Calculated properties

With HSE06, we obtain for Au substituting for Mg (site 2 of 3) in rhombohedral Mg3MoO6 (R3, no. 146) (8.33% Au doping) a net μ_spin per cell of 1 μB and a largest on-site spin moment of 0.531 μB.

With PBEsol, we obtain for a neutral vacant Y site in cubic Y4Bi3 (I-43d, no. 220) (28-atom host supercell, Y-rich regime) a defect formation energy of 1.20 eV.

With PBEsol, we obtain for the rhombohedral ordered Cd0.4Zn0.6S0.6Se0.4 (11-20) surface (R3m, no. 160) (4.0 Å thin film) a surface formation energy of 0.31 J/m^2.

Calculations on Sr substituting for Y (site 2 of 3) in LaY5N6 (C2/m) (1 in 20) with PBEsol yield a ΔE_sub of 3.20 eV.

With HISS, we obtain for W substituting for Bi in eulytite (bismuth orthosilicate) (1 out of 8) a calculated HOMO-LUMO energy gap ΔEHL of 3.559 eV and a net μ_spin per cell of 3 μB.

Calculations on cubic Mg3InO (Pm-3m, no. 221) with HSE06 yield a calculated bandgap of 0.00 eV.

Calculations on the monoclinic Nb2Te3 (010) surface (P21/m, no. 11) (5.4 Å thin film) with optPBE-vdW (remark: doubtful: it includes the strain energy of another functional's geometry) yield a surface formation energy of 0.60 J/m^2.

With HSEsol, we obtain for α-GaBr2 (Pnna) a calculated Eg (direct) of 3.956 eV.

Calculations on a neutral vacant Se site (site 4 of 4) in rhombohedral Sc2GeSe4 (R3m, no. 160) (pure-element reservoirs, 28-atom supercell) with rVV10 yield a defect formation energy of 3.68 eV.

With HSE06, we obtain for the tetragonal TiNb2Mo3 (110) surface (P4/mmm, no. 123) (6.7 Å thin film) (remark: doubtful) a DOS within ~0.2 eV of EF of 0.711 states/eV per atom.

Calculations on the trigonal Cd6Se5Te (10-10) surface (P31m, no. 157) (19.6 Å thin film) with vdW-DF (remark: doubtful: it includes the strain energy of another functional's geometry) yield a surface formation energy of 0.36 J/m^2.

With PBEsol, we obtain for orthorhombic Cs2Pt2NiSe4 (Fmmm, no. 69) a harmonic mean of the directional hole effective masses of 1.003 m₀, a Voigt–Reuss–Hill shear modulus of 8.40 GPa, a Young's modulus (Voigt–Reuss–Hill average) of 22.25 GPa, a ν (Hill average) of 0.325 and a vL (polycrystal) of 2.185 km s⁻¹.

Calculations on La substituting for Ba in rhombohedral Ba2BiI (R-3m, no. 166) (1 out of 14) with HSE06 (remark: doubtful: it includes the strain energy of another functional's geometry) yield a ΔE_sub of 0.65 eV.

With MS2, we obtain for Hf3Ti3Si4 (Amm2) (remark: doubtful: it includes the strain energy of another functional's geometry) a mixing enthalpy with respect to P4/mbm Hf3Si2 and P4/mbm Ti3Si2 of 32.37 meV per atom.

With PBEsol, we obtain for the (11-20) surface of BaLa2Co (P-3m1) (8.1 Å film) a workfunction of 2.67 eV.

Calculations on the tetragonal Cs2VF4 (001) surface (I4/mmm, no. 139) (21.9 Å thin film) with vdW-DF2 (remark: not the ground state; doubtful: the k-mesh, or the interpolation on it, may be too coarse) yield a largest on-site spin moment of 2.644 μB.

Calculations on the (100) surface of HfAu5 (C2/m) (4.4 Å film) with r²SCAN+SOC yield a workfunction of 4.80 eV.

Calculations on the tetragonal Ta4Ru (100) surface (I4/m, no. 87) (10.8 Å thin film) with HSE12s yield a calculated bandgap of 0.00 eV.

With PBEsol, we obtain for Cd substituting for Au in trigonal Ba3Au2Zn2As4 (P-3m1, no. 164) (1 out of 6) (remark: doubtful: the moment doesn't fit the electron count, so bands are partly filled on this k-mesh) a calculated HOMO-LUMO energy gap ΔEHL of 0.000 eV.

Calculations on the (110) facet of monoclinic Sr2P2O7 (strontium pyrophosphate) (C2/m, no. 12) (5.7 Å thin film) with PBEsol yield a CBM depth below vacuum of 1.49 eV.

Calculations on the monoclinic Fe4Pt2Pd3 (001) surface (C2/m, no. 12) (15.3 Å thin film) with HSE12s yield a DOS within ~0.2 eV of EF of 0.290 states/eV per atom, a spin polarisation of the electronic states near the Fermi level of -20.57 % and a largest on-site spin moment of 3.664 μB.

With mBEEF, we obtain for the (110) surface of Ti3Cu2Ga (P4/mmm) (7.9 Å film) a DOS within ~0.2 eV of EF of 1.215 states/eV per atom.

With LDA, we obtain for a neutral vacant Mg site in hexagonal MgCu2 (P63/mmc, no. 194) (36-atom supercell) a DOS within ~0.4 eV of EF of 0.366 states/eV per atom.

With r²SCAN, we obtain for cubic BeCu (Pm-3m, no. 221) a volume per atom of 9.5 Å³/atom. In the lab, BeCu (Pm-3m) shows a volume of 9.82 Å³/atom (diffraction).

Calculations on the trigonal HfZrO (11-20) surface (P3m1, no. 156) (6.5 Å thin film) with WC yield a calculated bandgap of 0.00 eV.

With LDA, we obtain for monoclinic ordered Y2Hf0.5Zr0.5As2.5P0.5 (Cm, no. 8) a calculated bandgap of 0.00 eV.

Calculations on the tetragonal AuO (110) surface (I41/a, no. 88) (4.8 Å thin film) with MS0 yield a workfunction of 6.22 eV.

Calculations on a neutral vacant Al site (site 6 of 6) in trigonal Al3N2As (P3m1, no. 156) (36-atom supercell) with rev-vdW-DF2 yield a DOS within ~0.4 eV of EF of 0.112 states/eV per atom.

With HSE06, we obtain for orthorhombic TaPt2Pd (Pmmn, no. 59) a DOS within ~0.4 eV of EF of 0.337 states/eV per atom.

With HSE06, we obtain for Zr substituting for Sn in K2NiF4-type barium orthostannate (1 out of 5) a calculated maximum gap around the Fermi energy of 4.790 eV and a calculated HOMO-LUMO energy gap ΔEHL of 4.790 eV.

With PBEsol, we obtain for a neutral Sc vacancy (site 4 of 5) in YSc5InN7 (R3m) (42-atom cell) (remark: doubtful: the moment doesn't fit the electron count, so bands are partly filled on this k-mesh) a net μ_spin per cell of 0.885 μB and a largest on-site spin moment of 0.107 μB.

With optPBE-vdW, we obtain for the orthorhombic BaNiGe (001) surface (Cmce, no. 64) (15.4 Å thin film) a workfunction of 3.99 eV.